With HSE06@PBE, we obtain for CdZn3Te4 (space group Cm) (-2.25% biaxial strain in the (001) plane, other dimensions held) a theoretical direct band gap of 2.045 eV.
Calculations on tetragonal ordered AlP$_{0.75}$As$_{0.25}$ (space group I-42m) (-0.5% biaxial strain in the (001) plane) with PBEsol yield a theoretical direct band gap of 1.407 eV.
Calculations on BaTiO3 (space group Pm-3m) (on the lattice of SrTiO3) with PBE yield a theoretical direct band gap of 1.935 eV. Experimentally, unstrained BaTiO3 (Pm-3m) has a band gap of 3.41 eV (thermal gap from high-temperature equilibrium conductivity (above 600 C), conductivity minimum vs PO2).
Calculations on matlockite-type BaFCl (space group P4/nmm) with PBE yield a theoretical direct band gap of 5.453 eV.
With LDA, we obtain for anatase-type SnO$_2$ a theoretical direct band gap of 1.802 eV. When SnO2 (rutile, P42/mnm) is measured, the band gap is 3.8 eV (powder, UV-vis-NIR diffuse reflectance).
Calculations on Al3GaSb4 (space group P-43m) (+2% biaxial strain in the (001) plane) with HSE06@PBE yield a theoretical direct band gap of 1.081 eV.
Calculations on HfSiO4 (space group P2) with revTPSS yield a theoretical direct band gap of 5.126 eV.
Calculations on monoclinic lithium niobium oxide (LiNbO$_3$) (space group C2/m) with PBE0@PBE yield a theoretical direct band gap of 6.187 eV. Experiment gives LiNbO3 (R3c) a smallest direct gap of 3.9 eV (single crystal, 298 K, direct transition).
With HSE06@PBE, we obtain for Cs4As3Cl3 (space group Cm) (-1% biaxial strain in the (001) plane) a theoretical direct band gap of 1.036 eV.
Calculations on tetragonal strontium titanium oxide (SrTiO$_3$) (space group P4mm) with GW (G0W0 from PBE) yield a theoretical direct band gap of 3.868 eV. Measurements on SrTiO3 (Pm-3m) find a smallest direct gap of 3.74 eV (photoelectrolysis quantum efficiency).
With PBE0@PBE, we obtain for rhombohedral ordered In$_{0.5}$Al$_{0.5}$N (space group R3m) (at 8 GPa) a theoretical direct band gap of 2.690 eV. In experiments on In0.5Al0.5N (alloy, wurtzite, P63mc), the optical gap is 2.56 eV (film, sputtered on sapphire, degenerate n-type 10^20-10^21 cm-3, Burstein-Moss shifted).
With PBE0, we obtain for rhombohedral lithium hafnium oxide (Li$_8$HfO$_6$) (space group R-3) a theoretical direct band gap of 7.958 eV.
Calculations on Ga3AlO6 (space group R3) with PW91 yield a theoretical direct band gap of 3.220 eV. Experiment gives Al0.5Ga1.5O3 (alloy, monoclinic beta, C2/m) a band gap of 5.15 eV (film, XPS energy loss onset).
With HSE06@PBE, we obtain for monoclinic ordered In$_{0.75}$Al$_{0.25}$P$_{0.5}$As$_{0.5}$ (space group Cm) (+2% biaxial strain in the (001) plane) a theoretical direct band gap of 1.081 eV.
Calculations on w-BN (space group P6$_3$mc) (-3% uniaxial strain along [0001]) with GW (G0W0 from PBE) yield a theoretical direct band gap of 10.34 eV. Experimentally, BN (hexagonal (h-BN), P63/mmc) has a smallest direct gap of 6.4 eV (film, 300 K, photocurrent spectroscopy).
Calculations on a freestanding sheet of ordered In$_{0.5}$Ga$_{0.5}$Se with HSE03 yield a theoretical direct band gap of 2.120 eV.